crystal & symmetry & theory & result & measured \\
\hline
Tl₂Bi₂S & P3̄m1 & r²SCAN+rVV10 & bulk elastic modulus 22 GPa & - \\
Li₃Mn₄Co₅Ge₄ & P4̄3m & GGA-PBE & volume per atom 11.9 Å^3/atom & - \\
PuAsSe & P4/nmm & GGA-PBEsol & theoretical density 10.46 g/cc; DOS at the Fermi level 1.54 per eV per atom & - \\
CrAlP₂ & I4̄2d & GGA-PBE & magnetization M 0.75 μ_B/atom & - \\
V₅IrBe₂ & P4̄m2 & r²SCAN & maximum local magnetic moment 0.49 μB; saturation magnetic polarisation Js 0.13 T; absolute spin polarisation at the Fermi level 13 %; min(E_non-FM) − EFM 12 meV per magnetic atom & - \\
CrSi & P213 & GGA-PBE & volume per atom 12.1 Å^3/atom & volume = 12.33 Å³/atom (diffraction) \\
CsMo₃O₈ & P3̄m1 & HSE & magnetization M 0.00 μ_B/atom & - \\
Ag2SnTe3 & Cc & HSE & magnetization M 0.00 μ_B/atom & - \\
Li₂Pd₂In & P4₁2₁2 & r²SCAN & theoretical density 7.54 g/cc; ΔE vs. competing phases 89 meV/atom; cohesive energy Ec 3.21 eV per atom; DOS at the Fermi level 0.37 per eV per atom & - \\
Ti₄Co₃Ni₉ & P6₃/mmc & r²SCAN & maximum local magnetic moment 1.33 μB; saturation magnetic polarisation Js 0.19 T; absolute spin polarisation at the Fermi level 50 %; min(E_non-FM) − EFM 39 meV per magnetic atom & - \\
Y₂Ni₃Al₄Si₆ & I4/mmm & GGA-PBE & volume per atom 16.1 Å^3/atom & - \\
Li2ZnSiO4 & I-4 & r²SCAN+U & magnetization M 0.00 μ_B/atom & - \\
GdPdSn & Pnma & r²SCAN & volume per atom 22.5 Å^3/atom & volume = 22.08 Å³/atom (diffraction) \\
LaCrS₃ & Pnma & a test of r²SCAN's magnetic order (no splitting calculated) & HSE06-calculated average altermagnetic (AM) splitting of opposite-spin bands 0.000 eV & - \\
cubic perovskite rubidium tantalate & - & r²SCAN+rVV10 & volume per atom 13.0 Å^3/atom & RbTaO3 (C2/m): volume = 16.53 Å³/atom (diffraction) \\
BiRhSe & P2₁3 & HSE & calculated minimum direct band gap 1.02 eV & - \\